* Al3Sb2As [I-4m2, no. 119]: PBEsol harmonic average of the effective mass of holes over crystal directions 0.184 m_0, shear modulus (VRH average) 31.34 GPa, VRH-averaged elastic modulus E 79.85 GPa, C11 107.0 GPa, C12 25.66 GPa
* hexagonal La2O3 [P-3m1], -2.4% uniaxial strain along [0001]: PBEsol (remark: doubtful) harmonic average of the effective mass of holes over crystal directions 1.720 m_0
* β-BaCu2S2: PBE (remark: doubtful) harmonic average of the effective mass of holes over crystal directions 0.391 m_0
* AgBiS2 [R-3m, no. 166]: LDA (remark: doubtful: the gap is so narrow that the bands may be inverted) harmonic average of the effective mass of holes over crystal directions 0.232 m_0
* Bi2O2Se [I4/mmm]: PBE+D4 harmonic average of the effective mass of holes over crystal directions 0.490 m_0 [lab value: hole mass = 0.3 m_e (single crystal, transverse, ARPES)]
* ZnSe: PBE harmonic average of the effective mass of holes over crystal directions 0.218 m_0, shear modulus (VRH average) 27.20 GPa, VRH-averaged elastic modulus E 70.41 GPa, C11 79.92 GPa, C12 45.65 GPa [lab value: hole mass = 0.6 m_e (density-of-states), shear modulus = 29.1 GPa, Young's modulus = 69 GPa, C11 = 85.9 GPa (298 K), C12 = 48.81 GPa (cubic, single crystal, 298 K)]
* YScInN3 [P3m1]: mBJ (remark: doubtful) harmonic average of the effective mass of holes over crystal directions 0.496 m_0
* stishovite (SiO2) [P4_2/mnm, no. 136], -3.6% uniaxial strain along [110], other dimensions held: PBEsol harmonic average of the effective mass of holes over crystal directions 1.163 m_0, elastic strain energy 22.80 meV/atom, stress along the uniaxial loading direction (positive for tension) -26.49 GPa
* Na2Te [Fm-3m]: PBE harmonic average of the effective mass of holes over crystal directions 0.648 m_0
* ordered Ga0.25Al0.75N [I-42m, no. 121], -1.5% biaxial strain in the (100) plane: AM05 (remark: doubtful) harmonic average of the effective mass of holes over crystal directions 0.636 m_0
* ordered Ge0.25Si0.75 [P3m1, no. 156], -0.5% uniaxial strain along [0001]: PBEsol (remark: doubtful: the gap is so narrow that the bands may be inverted) harmonic average of the effective mass of holes over crystal directions 0.203 m_0
* CsAu [Pm-3m, no. 221], +1.2% biaxial strain in the (110) plane: TASK harmonic average of the effective mass of holes over crystal directions 0.261 m_0
* ZnO, +2.25% biaxial strain in the (0001) plane, other dimensions held: PBEsol harmonic average of the effective mass of holes over crystal directions 0.382 m_0, elastic strain energy 9.661 meV/atom, average in-plane stress (σ_xx + σ_yy)/2 (tensile > 0) 6.808 GPa [lab value: unstrained ZnO (wurtzite, P63mc): hole mass = 0.59 m_e]
* hexagonal La2O2S [P-3m1], at 16 GPa: LDA harmonic average of the effective mass of holes over crystal directions 1.512 m_0
* Föppl-structure LiO: PBE harmonic average of the effective mass of holes over crystal directions 3.174 m_0
* BAlN2 [R-3m, no. 166]: revPBE harmonic average of the effective mass of holes over crystal directions 0.682 m_0
* ordered In0.5Al0.5N [R3m, no. 160], +3% biaxial strain in the (0001) plane, other dimensions held: revPBE+D3(BJ) harmonic average of the effective mass of holes over crystal directions 0.319 m_0
* AlSb, +5.4% shear strain between [001] and [110]: PBE harmonic average of the effective mass of holes over crystal directions 0.166 m_0, elastic strain energy 10.02 meV/atom, shear stress τ 1.965 GPa [lab value: unstrained AlSb (F-43m): hole mass = 0.4 m_e]
* Cs4ClF3 [Pm-3m, no. 221]: LDA harmonic average of the effective mass of holes over crystal directions 1.216 m_0
* BaFBr [P4/nmm, no. 129], on the lattice of BaFCl: r2SCAN harmonic average of the effective mass of holes over crystal directions 1.120 m_0
* Ga3P2Sb [I-4m2, no. 119]: TASK harmonic average of the effective mass of holes over crystal directions 0.192 m_0
* ordered CaTe0.25S0.75 [Pm-3m, no. 221]: SCAN harmonic average of the effective mass of holes over crystal directions 0.433 m_0, shear modulus (VRH average) 40.39 GPa, VRH-averaged elastic modulus E 96.59 GPa, highest zone-center phonon frequency of the computed cell 282.7 cm⁻¹, mixing energy relative to CaS and CaTe in the Fm-3m structure 102.0 meV/atom, VRH Poisson's ratio 0.196
* CdGeN2 [R-3m, no. 166], on the lattice of ZnGeN2: PBE+D3(BJ) harmonic average of the effective mass of holes over crystal directions 0.552 m_0
* rock-salt SrS [Fm-3m], +4.5% shear strain between [001] and [110]: PBE+SOC harmonic average of the effective mass of holes over crystal directions 0.553 m_0
* BN [F-43m, no. 216]: TPSS harmonic average of the effective mass of holes over crystal directions 0.519 m_0
* AlBNP [P3m1], +1% uniaxial strain along [11-20]: PBE harmonic average of the effective mass of holes over crystal directions 0.395 m_0, elastic strain energy 1.164 meV/atom, stress along the uniaxial loading direction (positive for tension) 3.286 GPa
* wurtzite ZnS [P63mc]: SCAN harmonic average of the effective mass of holes over crystal directions 0.473 m_0 [lab value: hole mass = 1.4 m_e (along c, top)]
* Al2PAs [P3m1], -1.2% biaxial strain in the (11-20) plane: PBE harmonic average of the effective mass of holes over crystal directions 0.333 m_0, elastic strain energy 3.128 meV/atom, average in-plane stress (σ_xx + σ_yy)/2 (tensile > 0) -1.851 GPa
* GaP: PW91 harmonic average of the effective mass of holes over crystal directions 0.210 m_0 [lab value: hole mass = 0.6 m_e (cubic)]
* MgZnSe2 [R3m]: GLLB-SC harmonic average of the effective mass of holes over crystal directions 0.394 m_0
* rock-salt NaF, at 4.5 GPa: PBEsol harmonic average of the effective mass of holes over crystal directions 2.213 m_0
* NaCl, at 2 GPa: PBEsol harmonic average of the effective mass of holes over crystal directions 1.165 m_0